Simulation summary

formula & space group & theory & volume [Å³/atom] & observed \\
\hline
B1 CsH & - & PBEsol & 30.5 & volume 32.40 Å³/atom (diffraction) \\
half-Heusler HfPtSn & - & PBEsol & 20.9 & volume 20.94 Å³/atom (diffraction) \\
orthopyroxene MnGeO$_3$ & - & vdW-DF2 & 13.2 & volume 12.07 Å³/atom (diffraction) \\
hexagonal K$_3$SmGa$_3$B$_{12}$S$_{12}$I & P6$_3$22 & HSEsol & 20.6 & volume 21.05 Å³/atom (293 K, diffraction) \\